Calculations on AlAg (C2/m) with GGA-PBE yield a lattice parameter along the a axis of 9.727 angstrom, a lattice parameter b of 2.942 angstrom, a c-axis length of 4.782 angstrom, a crystal density of 6.601 g cm⁻³, an average distance from each atom to its closest neighbor of 2.784 angstrom and a cell angle beta (conventional cell) of 97.41 deg.

Calculations on cubic Bi2Pt3Se2 (I213, No. 199) with GGA-PBE yield a lattice parameter along the a axis of 8.677 angstrom, a crystal density of 11.81 g cm⁻³, an average distance from each atom to its closest neighbor of 2.571 angstrom, a shortest Pt–neighbor distance in the first coordination shell of 2.464 angstrom and a maximum first-shell Pt–neighbour separation r_max of 2.464 angstrom. In the lab, Bi2Pt3Se2 (I213) shows a = 8.493 Å (powder X-ray diffraction).

Calculations on B20 manganese silicide with GGA-PBEsol yield a lattice parameter along the a axis of 4.471 angstrom, a crystal density of 6.171 g cm⁻³, an average distance from each atom to its closest neighbor of 2.259 angstrom, a shortest Si–neighbor distance in the first coordination shell of 2.259 angstrom and a maximum first-shell Si–neighbour separation r_max of 2.763 angstrom. In experiments on MnSi (P213), a = 4.557 Å (cubic) and the density is 5.9 g/cm³ (cubic).

With GGA-PBE, we obtain for monoclinic Nb5O12 (C2, No. 5) a lattice parameter along the a axis of 11.50 angstrom, a lattice parameter b of 7.962 angstrom, a c-axis length of 6.619 angstrom, a crystal density of 3.784 g cm⁻³, an average distance from each atom to its closest neighbor of 1.864 angstrom and a cell angle beta (conventional cell) of 108.1 deg.

With GGA-PBE, we obtain for monoclinic HgCd4S2Te3 (Cm, No. 8) (-1% isotropic strain within the (100) plane) a lattice parameter along the a axis of 14.94 angstrom, a lattice parameter b of 4.458 angstrom, a c-axis length of 10.89 angstrom, a crystal density of 5.752 g cm⁻³, an average distance from each atom to its closest neighbor of 2.654 angstrom and a shortest Hg–neighbor distance in the first coordination shell of 2.657 angstrom.

With PBE+U, we obtain for trigonal VInBa2O6 (P-3m1, No. 164) a lattice parameter along the a axis of 5.860 angstrom and a c-axis length of 14.48 angstrom.

With rev-vdW-DF2, we obtain for WNbSe3Te (P3m1) (+1% biaxial strain in the (0001) plane) a lattice parameter along the a axis of 3.470 angstrom, a c-axis length of 13.04 angstrom, a crystal density of 7.826 g cm⁻³, an average distance from each atom to its closest neighbor of 2.617 angstrom, a shortest W–neighbor distance in the first coordination shell of 2.565 angstrom and a maximum first-shell W–neighbour separation r_max of 2.739 angstrom.

Calculations on NbSiC2 (P3m1) with GGA-PBEsol yield a lattice parameter along the a axis of 3.208 angstrom, a c-axis length of 10.90 angstrom, a crystal density of 4.957 g cm⁻³ and an average distance from each atom to its closest neighbor of 1.960 angstrom.

Calculations on rhombohedral VTiSi (R3m, No. 160) (at 12 GPa) with GGA-PBEsol yield a lattice parameter along the a axis of 6.707 angstrom, a c-axis length of 13.11 angstrom, a crystal density of 4.952 g cm⁻³, an average distance from each atom to its closest neighbor of 2.366 angstrom, a shortest Ti–neighbor distance in the first coordination shell of 2.374 angstrom and a maximum first-shell Ti–neighbour separation r_max of 2.736 angstrom.

Calculations on tetragonal SnTi2Ba3O9 (P4/mmm, No. 123) with GGA-PBE yield a lattice parameter along the a axis of 4.084 angstrom, a c-axis length of 12.21 angstrom, a crystal density of 6.283 g cm⁻³, an average distance from each atom to its closest neighbor of 2.184 angstrom, a shortest Ti–neighbor distance in the first coordination shell of 1.978 angstrom and a maximum first-shell Ti–neighbour separation r_max of 2.042 angstrom.

Calculations on 24R-carborundum (R3m, No. 160) with GGA-PBE yield a lattice parameter along the a axis of 3.095 angstrom, a c-axis length of 60.73 angstrom, a crystal density of 3.171 g cm⁻³, an average distance from each atom to its closest neighbor of 1.895 angstrom, a shortest Si–neighbor distance in the first coordination shell of 1.894 angstrom and a maximum first-shell Si–neighbour separation r_max of 1.903 angstrom. Experiment gives it a = 3.08, c = 68 Å (27R). Experiment gives SiC (6H, P63mc) a density of 3.21 g/cm³.

Calculations on a nanosheet of platinum(IV) selenide with GGA-PBE yield a lattice parameter along the a axis of 3.747 angstrom, an average distance from each atom to its closest neighbor of 2.528 angstrom, a separation of the outermost nuclei along the surface normal of 2.617 angstrom, a shortest Se–neighbor distance in the first coordination shell of 2.528 angstrom and a maximum first-shell Se–neighbour separation r_max of 2.528 angstrom.